ordered Ta0.5Nb0.5C [R-3m, no. 166], under 6 GPa; DFT-r2SCAN; mean atomic volume: 11.0 Å^3/atom
zinc tin oxide (ZnSnO3) [R32, no. 155], (0001)-plane biaxial strain: -2.4%; DFT-PBE; mean atomic volume: 11.6 Å^3/atom
LuPO4 [P6222, no. 180]; DFT-PBEsol; mean atomic volume: 13.6 Å^3/atom; vs expt.: LuPO4 (I41/amd): volume 11.44 Å³/atom (298 K, diffraction)
Nb, under 5 GPa; DFT-PBEsol; mean atomic volume: 17.1 Å^3/atom; vs expt.: Nb (Im-3m) at ambient pressure: volume 18.56 Å³/atom (diffraction)
MoNbN2 [P-6m2]; DFT-PBEsol; mean atomic volume: 10.1 Å^3/atom
rock-salt CsCl [Fm-3m], at 6 GPa; DFT-PBEsol; mean atomic volume: 32.9 Å^3/atom; vs expt.: CsCl (Fm-3m) at ambient pressure: volume 43.24 Å³/atom (diffraction)
Pt; DFT (LDA); mean atomic volume: 14.7 Å^3/atom; vs expt.: volume 15.08 Å³/atom (diffraction)
spinel LiTi2O4 [Fd-3m, no. 227], (001)-plane biaxial strain: +4.5%; GFN1-xTB (tight binding); mean atomic volume: 8.2 Å^3/atom; vs expt.: unstrained LiTi2O4 (Fd-3m): volume 10.55 Å³/atom (diffraction)
strontium nickel aluminum oxide (Sr2NiAl6O12) [R-3, no. 148]; PBE+U; mean atomic volume: 13.3 Å^3/atom
body-centered cubic Rb, +3% uniaxial deformation along [001]; PET-OMAD-S (machine-learned potential); mean atomic volume: 83.5 Å^3/atom; vs expt.: unstrained Rb (Im-3m): volume 88.37 Å³/atom (77 K, diffraction)
BaMgTe4 [P21/c]; PET-OMAD-S (machine-learned potential); mean atomic volume: 34.1 Å^3/atom
WC-type MoN [P-6m2, no. 187]; DFT-r2SCAN; mean atomic volume: 10.1 Å^3/atom; vs expt.: MoN (P63mc): volume 10.01 Å³/atom (diffraction)
SbAlNP [P3m1, no. 156]; DFT-PBEsol; mean atomic volume: 18.9 Å^3/atom
SnZnO2 [R3m]; DFT-PBEsol; mean atomic volume: 14.4 Å^3/atom
ordered InAs0.5Sb0.5 [P-4m2, no. 115]; PBE+D4; mean atomic volume: 32.0 Å^3/atom
ordered Hf0.75Ti0.25Si [Cmmm, no. 65]; DFT-PBEsol; mean atomic volume: 18.0 Å^3/atom
anatase-type SnO2 [I41/amd, no. 141], +2% uniaxial deformation along [001]; PET-OMat-S (machine-learned potential); mean atomic volume: 14.3 Å^3/atom; vs expt.: unstrained SnO2 (P42/mnm): volume 11.97 Å³/atom (diffraction)
Ag3SBr [R3, no. 146]; DFT-r2SCAN; mean atomic volume: 22.4 Å^3/atom
silver chromium telluride (AgCrTe2) [R3m, no. 160], (0001)-plane biaxial strain: +3%; DFT (LDA); mean atomic volume: 25.5 Å^3/atom
Pb6C5Ge [Cm, no. 8]; PET-OMat-S (machine-learned potential); mean atomic volume: 21.2 Å^3/atom
vanadium molybdenum nitride (VMoN2) [Pmm2, no. 25]; DFT-PBEsol; mean atomic volume: 9.2 Å^3/atom
ZnGePAs [P3m1]; DFT-PBEsol; mean atomic volume: 21.2 Å^3/atom
In4P2NSb [R3m], +0.5% biaxial strain in the (0001) plane; DFT-PBEsol; mean atomic volume: 24.9 Å^3/atom
WMoSe2Te2 [P-6m2, no. 187]; PBE+D3(BJ); mean atomic volume: 21.8 Å^3/atom